Simulation summary

crystal, symmetry, measured, method, result
tetragonal Zn5In2S8, I-4m2, "Zn5In2S8 (P3m1): band gap 2.88 eV (powder, diffuse reflectance)", GW (G0W0@r2SCAN), computed bandgap energy 2.96 eV
MgPt2Cu, P4/mmm, -, r2SCAN, V/N 14.3 Å³ per atom
InAlSeS2, Cmc21, -, HSE06, computed bandgap energy 2.54 eV
monoclinic Rb2SiO3, P2_1/c, volume 19.01 Å³/atom (diffraction), r2SCAN, V/N 18.8 Å³ per atom
orthorhombic Ca2Pt3Ga5, Ibam, -, r2SCAN, enthalpy of formation -0.88 eV/atom
tetragonal MnNi5Zn4, P4/mmm, -, r2SCAN, spontaneous magnetization 0.55 T; spin polarization at EF 1 %
monoclinic Y2Mo4O15, P2_1/c, -, r2SCAN, bulk modulus B0 47 GPa
monoclinic NaPdF3, P2_1/m, -, r2SCAN, electron occupation of the 4d subshell per palladium atom 8.4; occupied Pd 4d band centre relative to the VBM -1.92 eV; electron occupation of the 2p subshell per fluorine atom 5.6; occupied F 2p band centre relative to the VBM -4.75 eV